Simulation summary

crystal & symmetry & system & method & remark & result & observed \\
\hline
scheelite-type strontium molybdate & I4$_1$/a, no. 88 & - & PET-OMat-S (machine-learned potential) & - & atomic volume 15.2 Å³ per atom & volume 14.59 Å³/atom (diffraction) \\
GaVC2 & P1 & Sn replacing Ga (site 5 of 5), 1 in 10 & r2SCAN & doubtful: it includes the strain energy of another functional's geometry & substitutional energy 0.54 eV & - \\
Co & Fm-3m & - & PBE & - & atomic volume 10.9 Å³ per atom & volume 11.17 Å³/atom (diffraction) \\
CdMgSSe & P3m1, no. 156 & - & PBE & - & unit-cell edge length a 4.227 Å; unit cell dimension c 6.832 Å; crystal density 3.891 g cm⁻³; mean nearest-neighbour distance 2.523 Å; average bond length from Se to its 4 closest atoms 2.608 Å & - \\
TaNSe & P2$_1$/c, no. 14 & (010) slab, d$_{slab}$ = 5.7 Å & LDA & - & ionisation energy 6.21 eV & - \\
α-lithium metaborate & - & (010) slab, d$_{slab}$ = 10.9 Å & r2SCAN & - & calculated band gap 6.00 eV & bulk LiBO2 (P21/c): optical gap 7.56 eV (vacuum-UV transmission cutoff) \\
Ti3Ni & Pm-3m & - & PBE & doubtful: the cell and its end members may not have kept one structure & ΔE$_{mix}$ vs. Fm$\bar{3}$m Ti and Fm$\bar{3}$m Ni -125.4 meV atom⁻¹ & - \\
WMoS3Te & P3m1 & Se substituting for S (site 1 of 3), 1 in 12 & LDA & - & calculated maximum gap around the Fermi energy 0.484 eV; calculated gap between the highest occupied and lowest unoccupied levels 0.484 eV & - \\
ScLuSi$_2$O$_7$ & C2, no. 5 & neutral Lu interstitial, 33-atom supercell & r2SCAN & - & largest host-atom relaxation distance 0.838 Å & - \\
ZnBeO$_2$ & P3m1, no. 156 & (11$\bar{2}$0) slab, d$_{slab}$ = 7.4 Å & LDA & - & ionisation energy 6.39 eV & - \\
Ru2GeSi & P21 & - & LDA & doubtful: it includes the strain energy of another functional's geometry & formation energy per atom -0.48 eV atom⁻¹ & - \\
NiPd$_2$IrSi$_2$ & P3m1, no. 156 & (11$\bar{2}$0) slab, d$_{slab}$ = 7.9 Å & PBEsol & - & surface formation energy 1.96 J/m² & - \\